Computed values

ordered Si₀.₅Ge₀.₃Sn₀.₂ in No. 160 | GGA-PBE | a 4.082 angstrom | lattice constant c 50.33 angstrom
wurtzite CdS in P63mc, Sb substituting for S, 1 in 18 | GGA-PBEsol | a 4.139 angstrom | lattice constant c 6.810 angstrom | mean dopant-site bond length (CN = 4) 2.727 angstrom | ΔV/V (per-atom volumes) 1.780 %
Co2B in I4/mcm | GGA-PBEsol | a 4.901 angstrom | lattice constant c 4.178 angstrom [observed: a = 5.014, c = 4.219 Å (Guinier powder XRD)]
PtPdGeSi in No. 26 | r²SCAN | a 3.591 angstrom | lattice parameter b 6.136 angstrom | lattice constant c 5.665 angstrom
ordered SrHf₀.₅Zr₀.₅O₃ in No. 87 | GGA-PBE | a 5.799 angstrom | lattice constant c 8.373 angstrom
Zn₂HfSnO₆ in No. 146, aluminum dopant on a zinc site (Al_Zn) (site 1 of 2), 1 in 8 | GGA-PBEsol | a 5.267 angstrom | lattice constant c 14.18 angstrom | mean dopant-site bond length (CN = 3) 1.887 angstrom | ΔV/V (per-atom volumes) -0.214 %
MoP in P3m1 | GGA-PBE | a 3.242 angstrom | lattice constant c 3.193 angstrom
B2 NiAl in No. 221 | GGA-PBE | a 2.894 angstrom | crystal density 5.871 g/cc | average nearest-neighbor distance 2.506 angstrom | shortest interatomic distance 2.506 angstrom [observed: a = 2.88 Å (CsCl type, 298 K), density 5.88 g/cm³]